DFT results

FeNi4 in Immm
functional: PET-OMat-S (machine-learned potential)
G_VRH: 90.47 GPa
E_VRH: 232.6 GPa
Poisson's ratio (Voigt–Reuss–Hill average): 0.285
polycrystalline P-wave velocity: 5.844 km/s
speed of sound (shear waves, polycrystal): 3.203 km/s
elastic-constant Debye temperature TD: 478.9 K

Cs2KZrOH5 in I4mm
functional: DD-RSH-CAM+SOC
computed band gap: 4.72 eV

Cu2Te in C2/m
functional: rVV10
a-axis length: 7.967 Å
unit-cell parameter b: 3.955 Å
c-axis lattice parameter: 7.572 Å
ρ: 7.194 g/cm^3
avg. NN distance rNN: 2.570 Å
interaxial angle β in the conventional cell: 99.73 degrees
measured: Cu2Te (hexagonal, P6/mmm): density = 7.34 g/cm³

SeSr9Te2 in C2/m
functional: PBEsol
elastic-constant Debye temperature TD: 142.7 K

SSeSn in Cc
functional: r2SCAN
computed Eg (direct): 1.946 eV

FeGaRhZr in F-43m
functional: PBEsol
remark: without LO-TO splitting
highest Γ-point phonon frequency: 228 1/cm

3R-NbS2 in R3m
functional: rVV10
atomic volume: 20.0 Å3/atom

LiTe2Y in I41/amd
functional: PET-OMat-S (machine-learned potential)
G_VRH: 22.32 GPa
E_VRH: 54.94 GPa
elastic stiffness constant C11: 95.65 GPa
elastic stiffness constant C12: 17.79 GPa
elastic stiffness constant C13: 12.56 GPa
elastic stiffness constant C33: 47.20 GPa

InW3 in Pm-3n
functional: PBEsol
ΔEf: 0.37 eV/atom

ordered YRuGe0.5Si0.5 in P4mm, at p = 4 GPa
functional: CHGNet 0.3.0 (machine-learned potential)
remark: without LO-TO splitting
highest Γ-point phonon frequency: 241 1/cm

CaGa2O4 in P21/m
functional: r2SCAN
atomic volume: 11.3 Å3/atom
measured: CaGa2O4 (P21/c): volume = 13.29 Å³/atom (diffraction)

Cu2MgSSe3Si in Cm
functional: r2SCAN
average electron effective mass: 0.19 m_e